* Hf₃Au₂ [I4/mmm]: HSE06 single-crystal elastic constant C33 165.5 GPa, single-crystal elastic constant C44 89.14 GPa, Hill-averaged Poisson ratio 0.304, polycrystalline P-wave velocity 3.727 km/s, speed of sound (shear waves, polycrystal) 1.976 km/s, Debye temperature (elastic) 241.1 K
* Mg₃ZnO₄ [Cmmm]: WC computed Eg 3.4 eV
* L12 VIr₃, +3% uniaxial strain along [001]: optB88-vdW (remark: doubtful) strain energy 15.12 meV per atom
* ThOsH₆ [R-3m]: SCAN+rVV10 E_form -0.5 eV per atom
* α-Si₃N₄: HSE06 computed Eg 6.1 eV [lab value: optical gap 5.6 eV (powder, diffuse reflectance edge)]
* CaY2Pt3 [P4/mmm], on the lattice of CaSc2Pt3: HSE12s+SOC computed Eg 0.0 eV
* In₃Pt₂ [C2/m]: GGA-PBEsol (remark: doubtful) cell parameter a 7.873 angstrom
* Sr₂TiAlO₆ [Fm-3m]: MACE-MPA-0 (machine-learned potential) (remark: without LO-TO splitting) top zone-centre optical mode 700 cm-1
* Zr₃PtS₄Se₄ [P3m1]: r2SCAN+D3(BJ) E_form -1.3 eV per atom
* KB₂NbO₆ [R-3]: HSE06 computed minimum direct energy gap 4.337 eV
* TaNb₂C₂ [R-3m]: HSE06 electronic DOS in a window of about ±0.2 eV centered on the Fermi energy 0.266 states/eV per atom
* Sc4Ir2Pt [R-3m]: HISS computed Eg 0.0 eV